ordered NaBr₀.₂₅Cl₀.₇₅ in Pm3̄m was studied in HSE06@PBE, where its computed band gap equals 6.1 eV.

Within PBEsol, MgCo₆Ga₆ in P6/mmm (remark: doubtful) is found to have a net magnetic moment of 0.3 μB per atom.

CuZr in Cm (+2% biaxial strain in the (010) plane) was studied in PBEsol, where its density of states within about 0.2 eV of the Fermi level equals 1.037 states/eV per atom, its energy relative to the unstrained cell equals 6.752 meV/atom and its mean in-plane stress, positive in tension equals 3.100 GPa.

In experiments on Ca2SiO4 (gamma (olivine type), Pnma), a = 5.076, b = 11.214, c = 6.758 Å (ceramic, powder XRD, on the paper's own axes). In experiments on unstrained Ca2SiO4 (γ, Pnma), the density is 2.97 g/cm³ (298 K). calcio-olivine (Ca₂SiO₄) (+2% biaxial strain in the (100) plane) was studied in PBEsol, where its lattice constant a equals 10.97 Å, its lattice constant b equals 6.862 Å, its lattice constant c equals 5.173 Å, its density equals 2.939 g/cm³, its mean distance to the nearest neighbour equals 1.837 Å and its shortest distance from Si to its first shell of neighbours equals 1.645 Å.